Computed values

Crystal  Symmetry  System  Theory  Remark  Result  experiment
full-Heusler VFe<sub>2</sub>Al  -  uniaxial strain ε = -4.5% along [001]  GGA-PBEsol  -  mean atomic volume 10.9 Å³/atom  -
BaSrMgReO6  F-43m  -0.75% uniaxial strain along [001]  PW91  -  net magnetic moment μ 0.10 μ_B/atom  -
Ge1 S1 Se3 Sn1  -  free-standing 2D crystal  GGA-PBE  doubtful  electron affinity χ 5.64 eV  -
1T-hafnium diselenide  No. 164  ε<sub>biax</sub> = +3% in the (0001) plane  PBE+D3(BJ)  -  calculated band gap 0.38 eV  unstrained HfSe2 (1T octahedral layered, P-3m1): band gap 1.13 eV
EuZrC<sub>4</sub> (europium zirconium carbide)  No. 12  -  GGA-PBEsol  -  net magnetic moment μ 1.09 μ_B/atom  -
Eu2GaAl3  R-3m  -2.25% biaxial strain in the (0001) plane, other dimensions held  GGA-PBEsol  -  maximum spin magnetic moment on a single atom 6.518 μ_B; total energy per atom referenced to zero strain 11.45 meV atom⁻¹; average in-plane stress (tensile positive) -3.982 GPa  -
Ge1 Sc2 Se2 Te2  No. 1  -  r2SCAN0  doubtful: it includes the strain energy of another functional's geometry  energy difference ΔE with respect to the Imm2 ordered configuration 27.88 meV atom⁻¹  -
Ti<sub>3</sub>SnO<sub>8</sub> (titanium tin oxide)  No. 12  (001)-plane biaxial strain: +2.4%, cell clamped out of plane  rigid-ion Morse (force field)  -  total energy per atom referenced to zero strain 19.41 meV atom⁻¹; average in-plane stress (tensile positive) 11.34 GPa  -
zinc pyroarsenate  No. 12  -  PBE0@PBE  -  calculated band gap 4.47 eV  -
Pt2Ru3  I4/mmm  +1.6% biaxial strain in the (001) plane  GGA-PBE  -  out-of-plane strain ε<sub>⊥</sub> for the (001) orientation -1.524 %  -
Mg<sub>3</sub>Al<sub>2</sub>N<sub>4</sub> (magnesium aluminum nitride)  No. 15  uniaxial strain ε = -3% along [001]  TPSS  -  calculated band gap 2.79 eV  -
Nb<sub>2</sub>Se<sub>5</sub> (niobium selenide)  No. 139  -  MACE-MPA-0 (machine-learned potential)  -  bulk elastic modulus 33 GPa  -
bcc molybdenum  -  -  GGA-PBE  -  crystal density 10.05 g/cc; average nearest-neighbor distance ⟨d<sub>NN</sub>⟩ 2.741 Å; lattice parameter a 3.165 Å; average of the 8 shortest interatomic distances from the Mo site 2.741 Å  density 10240 kg/m³, or 10.24 g/cm³, a = 3.147 Å (body-centred cubic)
copper thiophosphate  No. 7  -  WC  -  N(E) within ~0.4 eV of E<sub>F</sub> 0.469 states/eV per atom  -
MnZnO2  Pm  on the lattice of CoZnO2  SCAN  -  net magnetic moment μ 0.00 μ_B/atom  -
In<sub>4</sub>GaAlN<sub>6</sub> (indium gallium aluminum nitride)  No. 8  uniaxial strain ε = -1% along [001]  GGA-PBEsol  -  calculated minimum direct band gap 0.432 eV  -
cadmium diphosphide  No. 98  +3% shear, axes [110] and [001]  GGA-PBEsol  -  electron effective mass 0.30 m_0  -
ordered NbS<sub>1.5</sub>Se<sub>0.5</sub>  -  free-standing 2D crystal  r2SCAN meta-GGA  doubtful  E<sub>vac</sub> − E<sub>F</sub> 6.07 eV  -
SnPt2S2Te3Se  -  sheet, +2.4% uniaxial strain along a shortest lattice vector, other dimensions held  r2SCAN meta-GGA  -  directionally averaged hole effective mass (harmonic mean) 0.885 m_0; total energy per atom referenced to zero strain 5.384 meV atom⁻¹; uniaxial stress as force per unit width (positive for tension) 1.726 N/m  -
InCrV<sub>2</sub>O<sub>8</sub> (indium chromium vanadium oxide)  No. 12  ε<sub>biax</sub> = -1% in the (001) plane  GGA-PBE  -  net magnetic moment μ 0.25 μ_B/atom  -
As2 Ga1 In4 Sb3  No. 8  -  PET-OMat-S+D3(BJ) (machine-learned potential)  -  mean atomic volume 31.1 Å³/atom  -
Ti<sub>3</sub>V<sub>2</sub>N<sub>5</sub> (titanium vanadium nitride)  No. 71  -  LAK  -  N(E) within ~0.2 eV of E<sub>F</sub> 0.636 states/eV per atom  -
L12 NbCo<sub>3</sub>  No. 221  -  AM05  -  lowest ω<sub>opt</sub>(Γ) (< 0 if imaginary) 197.2 cm⁻¹  -
hafnium nitride iodide  -  free-standing 2D crystal, +1% in-plane biaxial strain  HSEsol  -  electron affinity χ 3.89 eV  -
SbBN2  P-3m1  -  DFT-LDA  -  lowest ω<sub>opt</sub>(Γ) (< 0 if imaginary) 18.58 cm⁻¹  -
Au2O3  Fdd2  -  PET-OMat-S (machine-learned potential)  -  mean atomic volume 13.8 Å³/atom  volume 12.95 Å³/atom (diffraction)
Ge1 Hg1 Te2  No. 166  -  GGA-PBE  -  N(E) within ~0.2 eV of E<sub>F</sub> 0.410 states/eV per atom; mean Fermi speed 7.751 10⁵ m/s; VRH shear modulus G 19.10 GPa; E<sub>VRH</sub> 50.64 GPa; second-order elastic constant C<sub>11</sub> 75.15 GPa; second-order elastic constant C<sub>12</sub> 32.06 GPa  -
tungsten trisulfide  No. 191  -  PET-OMAD-S (machine-learned potential)  -  VRH shear modulus G 38.16 GPa; E<sub>VRH</sub> 98.11 GPa; second-order elastic constant C<sub>11</sub> 151.7 GPa; second-order elastic constant C<sub>12</sub> 37.91 GPa; second-order elastic constant C<sub>13</sub> 25.43 GPa; second-order elastic constant C<sub>33</sub> 209.5 GPa  -
FeCo2MoO6  R3  -  r2SCAN meta-GGA  -  maximum spin magnetic moment on a single atom 4.000 μ_B  -
C3 Sn2 Ta3 Ti2  No. 156  -  PET-OMat-S (machine-learned potential)  -  lowest ω<sub>opt</sub>(Γ) (< 0 if imaginary) -47.85 cm⁻¹  -
Ga3AlN4  Pm  +1.5% shear strain between [010] and [001]  GGA-PBEsol  -  calculated band gap 2.35 eV  Al0.25Ga0.75N (alloy): optical gap 4.2 eV (film, nanostructure, 10 K, approximate absorption edge, waveguide layer in GaN quantum dot heterostructure, photoluminescence excitation)
Fe-Cd-In compound FeCdIn<sub>8</sub>  No. 21  +1.8% shear, axes [010] and [100]  MACE-MPA-0 (machine-learned potential)  -  total energy per atom referenced to zero strain 0.104 meV atom⁻¹; shear stress σ<sub>s</sub> 0.071 GPa  -